Calculated properties

Sn3Au3CuIn2 (space group P3m1)
functional: PBEsol
V/N: 22 Å³/atom

Al2CoHf (space group Cmcm)
functional: r2SCAN
V/N: 15 Å³/atom

V5Ge (space group Cmmm)
functional: PBEsol
V/N: 13 Å³/atom

In3Au4Pd2 (space group C2/c)
functional: PET-OMat-S (machine-learned potential)
V/N: 19 Å³/atom

Al3InP3As (space group Pm)
functional: mBEEF
V/N: 22 Å³/atom

WMoBaO6 (space group P312)
functional: MACE-MPA-0 (machine-learned potential)
V/N: 17 Å³/atom

Sn2Pb3STe4 (space group Imm2)
functional: r2SCAN
V/N: 33 Å³/atom

PdPS (space group P2_13)
functional: PBEsol
V/N: 16 Å³/atom

β-DyH2
functional: r2SCAN
V/N: 12 Å³/atom
experiment: volume 11.72 Å³/atom (diffraction)

PbNiF6 (space group R-3)
functional: HSE06
V/N: 14 Å³/atom
experiment: volume 13.71 Å³/atom (diffraction)

ScCsTe2 (space group Cmcm)
functional: PET-OMat-S (machine-learned potential)
V/N: 37 Å³/atom

BiNi2SbP2 (space group P2_1)
functional: PET-OMat-S (machine-learned potential)
V/N: 18 Å³/atom

WTe2 (space group Pnma)
functional: r²SCAN+D3(BJ)
V/N: 26 Å³/atom

orthorhombic perovskite CoNaF3
functional: MACE-MPA-0 (machine-learned potential)
remark: not the ground state
V/N: 12 Å³/atom
experiment: volume 11.83 Å³/atom (293 K, diffraction)

Hf3Ba2O8 (space group C2/m)
functional: PBEsol
V/N: 16 Å³/atom

Cu3PdRuCo2 (space group Fmm2)
functional: PBEsol
V/N: 12 Å³/atom